Computed values

| Formula | Space group | expt. | Method | Remark | E_f [eV atom⁻¹] |
|---|---|---|---|---|---|
| LiIn₂SbS₂ | I-4m2 | - | GAM | - | -0.47 |
| BaLaAu₂As₂ | P-3m1 | - | PET-OMat-S (machine-learned potential) | - | -0.97 |
| Ca2PtGaN | P4/mmm | - | LDA | - | -0.72 |
| LiGeNO | R3m | - | PBEsol | - | -1.22 |
| NaNCO | Cmcm | - | RPA@r2SCAN | - | -0.24 |
| HfPtPdZn | I-4m2 | - | AM05 | - | -0.82 |
| TaNi₄Cu | F-43m | - | optB86b-vdW | - | -0.22 |
| LaNiN | P42/mmc | - | rSCAN | doubtful: it includes the strain energy of another functional's geometry | -0.99 |
| InGaS2 | I4/mcm | - | PBEsol+D3 | doubtful: it includes the strain energy of another functional's geometry | -0.67 |
| MgGeTe₂ | P6₃mc | - | r2SCAN+rVV10 | - | -0.38 |
| Ga₂BiSbO₈ | Immm | - | PBEsol | - | -1.46 |
| CdPtNiZn | I-4m2 | - | PBEsol | - | -0.24 |
| B1 SiC | - | SiC (cubic, beta, F-43m): formation enthalpy -65.3 kJ/mol (298.15 K) | HSE06 | doubtful: it includes the strain energy of another functional's geometry | 0.48 |
| TaRhNiMn | I-4m2 | - | HSE06 | doubtful: it relaxed to a cell whose proportions differ from the given one's by over 8% | -0.39 |
| TiAg | Pmma | TiAg (P4/nmm): formation enthalpy -3.199 kJ/mol, or -0.01658 eV/atom (powder, direct synthesis calorimetry) | PBEsol | - | 0.05 |
| TiIr₄Pt | F-43m | - | HSE06 | doubtful: it includes the strain energy of another functional's geometry | -0.01 |